First-principles data

At the DFT (r2SCAN) level, CaYPt4 [F-43m] shows a DOS at the Fermi level of 0.71 per eV per atom. According to DFT (r2SCAN), the niobium nickel antimonide Nb₃Ni₅Sb₅ [C2, monoclinic] has a C11 of 195 GPa, a C12 of 83.4 GPa, a C13 of 78.2 GPa, a C22 of 216 GPa, a C23 of 82.5 GPa and a C33 of 212 GPa. According to DFT (r2SCAN), BaAg2TiF8 [P2/m] has a Vzz(Ag) of 11.5 ×10²¹ V/m², an EFG asymmetry (Ag) of 0.16, a Vzz(Ba) of -16.4 ×10²¹ V/m², an EFG asymmetry (Ba) of 0.64, a magnitude of CQ(Ba) of 93.5 MHz and a highest-frequency Ba NQR line of 49.8 MHz. At the DFT (r2SCAN) level, β-LuBO₃ shows a calculated bandgap of 5.75 eV. According to DFT (r2SCAN), the Ni-Cu compound NiCu [P6̄m2, hexagonal] has a real part of the dielectric function at 633 nm of -11 and a dielectric loss factor ε″ at 633 nm wavelength of 22. According to DFT (r2SCAN), the Ti-Nb-Ni compound TiNbNi₁₄ [P4/mmm, tetragonal] has a Ti magnetic moment of -0.15 Bohr magnetons and a Nb magnetic moment of -0.10 Bohr magnetons. At the DFT (r2SCAN) level, the molybdenum boride Mo₃B [Cmcm, orthorhombic] shows a lightness (L*) of 81, a CIELAB red-green coordinate a* of 1, a CIELAB b* of 2 and a CIE 1976 a,b chroma of 2. According to DFT (r2SCAN), CrGeON [Pmc2₁, orthorhombic] has a Vzz(N) of -6.12 ×10²¹ V/m², an EFG asymmetry (N) of 0.68, a magnitude of CQ(N) of 3.02 MHz and a highest-frequency N NQR line of 2.78 MHz. At the r2SCAN+rVV10 level, C₃₀H₂₈N₂O₄ [P1̄, triclinic] shows a conduction-band effective mass at 2° from the a axis of 5.2 m0 and an electron effective mass at 19° from the b axis of 24 m0. According to DFT (r2SCAN), the strontium nickel phosphide SrNiP₂ [Cmcm, orthorhombic] has a ħω_p (intraband, unscreened) of 3.95 eV, a minimum principal-axis bare plasma energy ħω_p,min of 2.29 eV, a ħω of the lowest plasmon of 15.89 eV, a −ε1/ε2 at 633 nm of 0.03, a solar-weighted absorptance of an optically thick sample of 45 % and a VLT (10 nm film) of 40 %. At the r2SCAN+rVV10 level, C₂H₈CdN₄O₈Re₂S₂ [P2₁/c, monoclinic] shows a Vzz(C) of 4.00 ×10²¹ V/m², an EFG asymmetry (C) of 0.01, a Vzz(S) of 21.5 ×10²¹ V/m², an EFG asymmetry (S) of 0.86, a magnitude of CQ(S) of 36.2 MHz and a highest-frequency S NQR line of 20.2 MHz. At the DFT (r2SCAN) level, the Nb-Mn-Ni-Ir compound NbMnNiIr [Pmmm, orthorhombic] shows an interband contribution to ε2 at 0.5 eV of 33, an interband contribution to ε2 at 0.75 eV of 27, an interband contribution to ε2 at 1 eV of 29, an interband contribution to ε2 at 1.25 eV of 33, an interband contribution to ε2 at 1.5 eV of 36 and an interband contribution to ε2 at 2 eV of 41. According to r2SCAN+rVV10, Rb₂OsBr₄F₂ [C2/m, monoclinic] has a largest sphere-integrated spin magnetic moment of 0.96 Bohr magnetons. According to DFT (r2SCAN), the barium silver tungsten oxide BaAgW₂O₈ [P1̄, triclinic] has a K/μ of 2.13, a longitudinal wave velocity of 3.95 km s⁻¹, a transverse sound velocity of 2.12 km s⁻¹, an average elastic wave velocity vm of 2.37 km s⁻¹, a Debye temperature of 284 K and a κ_min of 0.74 W/(m·K). At the DFT (r2SCAN) level, Ti₂IrPtCu₂In₂ [P4̄m2, tetragonal] shows a calculated band gap including spin-orbit coupling of 0.00 eV. According to DFT (r2SCAN), Zr2Pd9Sn [P4/mmm] has a calculated bandgap of 0.00 eV. According to DFT (r2SCAN), the Ta-W-Mo-Mn compound TaWMoMn [F4̄3m, cubic] has a lightness (L*) of 82, a CIELAB red-green coordinate a* of 3, a CIELAB b* of 1 and a CIE 1976 a,b chroma of 3. According to DFT (r2SCAN), the gold gallium antimonide Au₈GaSb₂ [C2/m, monoclinic] has a density of states at the Fermi level with spin-orbit coupling of 0.36 per eV per atom. According to DFT (r2SCAN), quaternary Heusler CrFeCoGa [F-43m] has a reflectance dip wavelength of 430 nm and a reflectivity at the dip wavelength of 42 %. At the DFT (r2SCAN) level, Na2PtRh2Se6 [C2/m] shows a Rh–Se nearest-neighbor distance of 2.49 angstrom, a Pt–Se nearest-neighbor distance of 2.52 angstrom and a Na–Se nearest-neighbor distance of 2.99 angstrom. According to DFT (r2SCAN), the zirconium chromium germanide ZrCrGe [Pnma, orthorhombic] has an orbital-resolved DOS at EF for Zr 4d (eV⁻¹ per Zr atom) of 0.88, an orbital-resolved DOS at EF for Cr 3d (eV⁻¹ per Cr atom) of 0.64, an orbital-resolved DOS at EF for Ge 4s (eV⁻¹ per Ge atom) of 0.013 and an orbital-resolved DOS at EF for Ge 4p (eV⁻¹ per Ge atom) of 0.17. According to DFT (r2SCAN), the La-Zn-Sn compound La₂Zn₂Sn [Cmmm, orthorhombic] has a C44 of 32.8 GPa, a C55 of 33.3 GPa and a C66 of 37.5 GPa. At the DFT (r2SCAN) level, L12 Zr₃Al shows a mean atomic volume of 21.0 Å3/atom. In the lab, Zr3Al (Pm-3m) shows a volume of 21.18 Å³/atom (diffraction). At the DFT (r2SCAN) level, YRhPdZn [F-43m] shows an electron occupation of the 4d subshell per yttrium atom of 2.2, a mean energy of the filled yttrium 4d states measured from the Fermi level of -3.10 eV, an electron occupation of the 4d subshell per rhodium atom of 8.6, a mean energy of the filled rhodium 4d states measured from the Fermi level of -2.40 eV, an electron occupation of the 4d subshell per palladium atom of 9.3 and a mean energy of the filled palladium 4d states measured from the Fermi level of -3.67 eV.